In the lab, NaVO3 (Cc) shows a volume of 13.74 Å³/atom (diffraction). We ran revPBE on alpha-NaVO3 (space group C2/c) and found that its average volume per atom is 15.8 A^3/atom.